When NbReGe₂Si₂ in #8 (+1% biaxial strain in the (001) plane, other dimensions held) is calculated with DFT-PBEsol, the calculated band gap is 0.00 eV.

We ran DFT (LDA) on Nb₃VO₈ (niobium vanadium oxide) in #65 and found that its calculated band gap is 0.00 eV.

We ran GW (G0W0@PBE) on CdZn₃O₄ (cadmium zinc oxide) in #8 and found that its calculated band gap is 1.05 eV. Measurements on CdZn3O4 (alloy, P63mc) find a band gap of 2.46 eV (film, near-band-edge luminescence).

We ran DFT-PBE on ScInO3 in P63/mmc and found that its calculated band gap is 1.89 eV.

When ScIn₃O₆ (scandium indium oxide) in #8 is calculated with mBJ, the calculated band gap is 3.73 eV.

When Al₃SbAs₂ in #156 (+4.5% shear strain between [11-20] and [1-100]) is calculated with HSE06@PBE, the calculated band gap is 1.01 eV.

We ran revPBE on PtCu2 in P-3m1 (+1.5% biaxial strain in the (0001) plane) and found that its calculated band gap is 0.00 eV.

We ran HSE06@PBE on a sheet of indium monotelluride and found that its calculated band gap is 2.30 eV.

We ran GW (G0W0@PBEsol) on ilmenite-type magnesium metasilicate and found that its calculated band gap is 8.97 eV. As measured, MgSiO3 (enstatite, Pbca) has a band gap of 8.8 eV (300 K, normal-incidence specular reflectance).

We ran HSE06@PBE on paraelectric LiNbO3 in R-3c (at 16 GPa) and found that its calculated band gap is 4.71 eV. When LiNbO3 (R3c) at ambient pressure is measured, the optical gap is 3.8 eV (optical absorption).

When AuAgI2 in R3m is calculated with HSE06@PBE, the calculated band gap is 1.14 eV.

When Mn₂FeSb (manganese iron antimonide) in #216 is calculated with DFT-PBEsol (remark: doubtful), the calculated band gap is 0.00 eV.

When silicon carbide in #156 is calculated with GW (G0W0@PBE), the calculated band gap is 2.59 eV. When SiC (P63mc) is measured, the band gap is 3.33 eV (optical).

When W₂CrAlN₂ (tungsten chromium aluminum nitride) in #99 (-1.5% biaxial strain in the (001) plane) is calculated with DFT-r2SCAN, the calculated band gap is 0.00 eV.

We ran HSE06@PBE on ZnTe in F-43m (+0.5% biaxial strain in the (110) plane) and found that its calculated band gap is 2.16 eV. Experiment gives unstrained ZnTe (sphalerite, F-43m) a band gap of 2.25 eV (at Γ).

We ran GLLB-SC on Ga₄SeS₃ in #156 and found that its calculated band gap is 2.30 eV.